Simulation summary

Mo₃Ni₂O₈ (No. 186); BLYP; V/N 11.5 Å³/atom
KBH₄ (No. 137); AM05; V/N 12.4 Å³/atom; vs measured: volume = 12.01 Å³/atom (diffraction)
åkermanite (MgCa₂Si₂O₇); PBE+D3; V/N 12.8 Å³/atom; vs measured: volume = 12.81 Å³/atom (diffraction)
Mn2ZnAs2 (P-3m1); MS2; V/N 18.6 Å³/atom; vs measured: volume = 19.13 Å³/atom (diffraction)
KH3Se2O6 (Pbcn); B3LYP; V/N 15.0 Å³/atom
Sn₅Ba (No. 191); LAK; V/N 32.4 Å³/atom
B2 AlIr; AM05; V/N 13.3 Å³/atom
Mg₇Si₄O₁₆H₂ (No. 5); r2SCANh; V/N 9.2 Å³/atom; vs measured: Mg7Si4O16H2 (Pmma): volume = 9.28 Å³/atom (diffraction)
marcasite-type OsSb₂; B3LYP; V/N 22.4 Å³/atom; vs measured: volume = 20.95 Å³/atom (diffraction)
Ce₆Si₄S₁₇ (No. 2); r2SCAN+rVV10; V/N 23.4 Å³/atom; vs measured: volume = 23.41 Å³/atom (diffraction)
Ru₄EuSb₁₂ (No. 204); GGA-PBEsol; V/N 23.4 Å³/atom
Bi₂Cs₃Br₉ (No. 164); r2SCAN+D4; V/N 38.8 Å³/atom; vs measured: volume = 38.79 Å³/atom (diffraction)
type-a CuKF₃; r²SCAN; V/N 13.3 Å³/atom; vs measured: volume = 13.48 Å³/atom (diffraction)
Heusler GaMnRu₂ (No. 225); OFR2; V/N 13.0 Å³/atom
TlCl (Pm-3m); B3LYP; V/N 31.4 Å³/atom; vs measured: volume = 29.68 Å³/atom (diffraction)
M'-TaYO₄ (No. 13); GGA-PBE; V/N 12.6 Å³/atom; vs measured: volume = 12.22 Å³/atom (diffraction)
cubic Gd₂O₃; LAK; V/N 16.2 Å³/atom; vs measured: volume = 15.80 Å³/atom (293 K, diffraction)
CaB₄O₇ (No. 14); GGA-PBE; V/N 10.3 Å³/atom
orthorhombic SnSe (No. 62); rev-vdW-DF2; V/N 27.3 Å³/atom; vs measured: SnSe (Fm-3m): volume = 27.27 Å³/atom (diffraction)
GaTlTe₂ (No. 140); OFR2; V/N 30.2 Å³/atom; vs measured: volume = 30.48 Å³/atom (diffraction)
InSb₂Se₄Br (No. 12); optB88-vdW; V/N 28.4 Å³/atom; vs measured: volume = 27.35 Å³/atom (293 K, diffraction)
Pb₃Sc₅ (No. 193); BEEF-vdW; V/N 24.8 Å³/atom; vs measured: volume = 23.90 Å³/atom (diffraction)
Nb₂CuTl₃Se₁₂ (No. 14); r²SCAN; V/N 27.8 Å³/atom; vs measured: volume = 26.09 Å³/atom (175 K, diffraction)
UO₂ (No. 225); vdW-DF3-opt2; V/N 13.1 Å³/atom; vs measured: volume = 13.63 Å³/atom (diffraction)
BGO (Bi₄Ge₃O₁₂); HSE06+D3; V/N 15.0 Å³/atom; vs measured: volume = 15.34 Å³/atom (diffraction)
CoZr₂ (No. 140); vdW-DF3-opt2; V/N 17.9 Å³/atom; vs measured: volume = 18.62 Å³/atom (diffraction)
InO₃H₃ (No. 148); RPBE; V/N 9.9 Å³/atom
AlB2-type TiB2 (P6/mmm); rVV10; V/N 8.6 Å³/atom; vs measured: volume = 8.59 Å³/atom (diffraction)
ZrSeS (P3m1); HSE06; V/N 27.4 Å³/atom
3R-ZrCl₂; revTPSS (remark: it relaxed far from the starting structure); V/N 26.9 Å³/atom; vs measured: volume = 21.33 Å³/atom (diffraction)
tetragonal InAgSe₂; r2SCANh; V/N 28.0 Å³/atom; vs measured: volume = 27.27 Å³/atom (diffraction)
atokite (SnPd₃); r²SCAN; V/N 16.1 Å³/atom; vs measured: volume = 15.71 Å³/atom (diffraction)